Calculated properties

Experiment gives AgTe (orthorhombic, Pnma) a band gap of 0.73 eV. When AgTe (space group Fm-3m, No. 225) is calculated with LDA, the theoretical band gap is 0.00 eV.

When YKS2 (R-3m) is measured, the band gap is 4.01 eV (doped, band edge in photoluminescence excitation). When YKS2 (space group R-3m, No. 166) (-3% biaxial strain in the (0001) plane) is calculated with HSE06@PBE, the theoretical band gap is 3.21 eV.

We ran PBE+D3(BJ) on ordered SnS1.5Se0.5 (space group Pmc2_1, No. 26) (-1.2% uniaxial strain along [010]) and found that its theoretical band gap is 0.76 eV.

We ran r2SCAN on Na2H3CO4F (space group P21/m) and found that its theoretical band gap is 5.93 eV.

When NbV2N3 (space group P-6, No. 174) (+2.25% biaxial strain in the (0001) plane) is calculated with rSCAN, the theoretical band gap is 0.00 eV.

When unstrained HfO2 (monoclinic, P21/c) is measured, the band gap is 6.0 eV (approximate). We ran PBEsol on monoclinic HfO2 (space group P21/c) (+1.5% biaxial strain in the (001) plane) and found that its theoretical band gap is 4.02 eV.

When Al2GaIn3N6 (space group Cm, No. 8) (-2.4% biaxial strain in the (001) plane) is calculated with HSE06@PBE, the theoretical band gap is 1.99 eV.

We ran GW (G₀W₀@PBE) on GaIn2ScN4 (space group P3m1, No. 156) and found that its theoretical band gap is 1.37 eV.